ordered Ga0.5Al0.5O (R-3m), N_O, 1/14 substitution; GGA-PBEsol; DOS near EF (about ±0.4 eV) 0.103 states/eV per atom
Y3Mn2Ge7 (P2/m); HSE12; DOS near EF (about ±0.4 eV) 0.389 states/eV per atom
Sr2Au3Bi (Fmmm), V_Au^0 (site 1 of 2), periodic cell with 36 atoms; BEEF-vdW; DOS near EF (about ±0.4 eV) 0.299 states/eV per atom
Ir3CuZn4 (I4/mmm), Li_Zn, x_Li = 6.25%; GGA-PBEsol; DOS near EF (about ±0.4 eV) 0.459 states/eV per atom
La2RhCo3As4 (C222); SCAN+rVV10; DOS near EF (about ±0.4 eV) 0.559 states/eV per atom; spin polarization near the Fermi level -0.64 %; highest spin moment of any atom 1.379 Bohr magnetons
V2MoSi2 (P4/mbm); LAK; DOS near EF (about ±0.4 eV) 0.702 states/eV per atom
Sr2Cu3Al6 (P-62m); HSE06 hybrid DFT (remark: doubtful); DOS near EF (about ±0.4 eV) 0.322 states/eV per atom
ScFe2Pt9 (P4/mmm), neutral Pt vacancy (site 3 of 4), 24-atom cell; MS1 (remark: not the ground state); DOS near EF (about ±0.4 eV) 0.748 states/eV per atom; spin polarization near the Fermi level -3.98 %; total magnetic moment per cell 17.64 Bohr magnetons; highest spin moment of any atom 3.529 Bohr magnetons
Sc5RhAu4 (P4/mmm), Sc_Au^0 (8-fold site), periodic cell with 40 atoms; GGA-PBEsol; DOS near EF (about ±0.4 eV) 0.847 states/eV per atom
NiAuZn6 (P4/mmm), neutral Au vacancy, 32-atom cell; HSE06 hybrid DFT; DOS near EF (about ±0.4 eV) 0.240 states/eV per atom
Hf2SnS5Te (P3m1), Te_i^0, periodic cell with 36 atoms; mBEEF (remark: doubtful); DOS near EF (about ±0.4 eV) 0.098 states/eV per atom
TaNb4Se2S2 (C2/m), V_Se^0, periodic cell with 27 atoms; r2SCAN meta-GGA; DOS near EF (about ±0.4 eV) 0.546 states/eV per atom
WCrMn4 (F-43m), Re substituting for W, 1 in 4; AM05; DOS near EF (about ±0.4 eV) 1.310 states/eV per atom
BaSr4InAl5 (P-6m2), Mg substituting for Al (3-fold site), 1 in 20; r2SCAN meta-GGA; DOS near EF (about ±0.4 eV) 0.542 states/eV per atom
ytterbium diboride (YbB2) (P6/mmm), Ga_B, 1/36 substitution; GGA-PBEsol (remark: doubtful); DOS near EF (about ±0.4 eV) 2.969 states/eV per atom
Sc6As3SeS2 (C2/m), V_Sc^0 (next to 3 As, 2 S and 1 Se), periodic cell with 36 atoms; r²SCAN+SOC; DOS near EF (about ±0.4 eV) 0.316 states/eV per atom
MgLa2N2 (I4/mmm), Fe_Mg, 1/5 substitution; HISS; DOS near EF (about ±0.4 eV) 0.222 states/eV per atom; spin polarization near the Fermi level -11.11 %; total magnetic moment per cell 2.679 Bohr magnetons; highest spin moment of any atom 2.912 Bohr magnetons
Heusler FeCo2Ge (Fm-3m); mBEEF; DOS near EF (about ±0.4 eV) 0.314 states/eV per atom; highest spin moment of any atom 3.087 Bohr magnetons
MoRuCoSi3 (R3m), Al_Si (next to 4 Co and 6 Si), 1/18 substitution; r2SCAN meta-GGA; DOS near EF (about ±0.4 eV) 0.350 states/eV per atom
La2Pt3Zn2 (P21/m), Ga_Zn, 1/8 substitution; HSE06 hybrid DFT; DOS near EF (about ±0.4 eV) 0.440 states/eV per atom
Sr2Mg4Sn3Bi (P-4m2), V_Mg^0 (site 2 of 3), periodic cell with 30 atoms; HSE06 hybrid DFT (remark: doubtful); DOS near EF (about ±0.4 eV) 0.243 states/eV per atom
NbS (P-3m1), Mo substituting for Nb, 1 in 18; GFN1-xTB (tight binding); DOS near EF (about ±0.4 eV) 1.645 states/eV per atom
aluminium (Al) (I4/mmm), Ir_Al, x_Ir = 3.12%; HSE06 hybrid DFT; DOS near EF (about ±0.4 eV) 0.342 states/eV per atom
hcp Co (P63/mmc); BEEF-vdW; DOS near EF (about ±0.4 eV) 0.924 states/eV per atom; spin polarization near the Fermi level -62.45 %; highest spin moment of any atom 1.619 Bohr magnetons; vs expt.: ordered moment = 1.71 μB (powder, for Co)
Sc3Hf4Zr4 (P-1), neutral Hf vacancy (next to 6 Hf, 1 Sc and 5 Zr), 44-atom cell; r²SCAN+SOC; DOS near EF (about ±0.4 eV) 1.275 states/eV per atom
W (Im-3m); MS2; DOS near EF (about ±0.4 eV) 0.469 states/eV per atom
La2Pd4Ge3Si (P-4m2), neutral Pd vacancy (site 1 of 3), 30-atom cell; r2SCAN meta-GGA; DOS near EF (about ±0.4 eV) 0.520 states/eV per atom
ordered ZnSi0.25Ge0.75As2 (C2); r2SCAN meta-GGA; DOS near EF (about ±0.4 eV) 0.085 states/eV per atom; mixing energy relative to ZnGeAs2 and ZnSiAs2 in the Ama2 structure 3.433 meV/atom
Co3Ag3Cu (R3m), Au_Ag (site 2 of 3), x_Au = 16.7%; r2SCAN meta-GGA; DOS near EF (about ±0.4 eV) 0.606 states/eV per atom; spin polarization near the Fermi level -57.90 %; total magnetic moment per cell 11.07 Bohr magnetons; highest spin moment of any atom 2.011 Bohr magnetons
dichromium boride (Cr2B) (I4/mcm), O_B, x_O = 12.5%; TASK; DOS near EF (about ±0.4 eV) 0.766 states/eV per atom
Cu2SnTe3 (Cm), Ir_Sn, 1/5 substitution; GGA-PBEsol; DOS near EF (about ±0.4 eV) 0.306 states/eV per atom
HfTi2VSi8 (P1); HSE06 hybrid DFT; DOS near EF (about ±0.4 eV) 0.265 states/eV per atom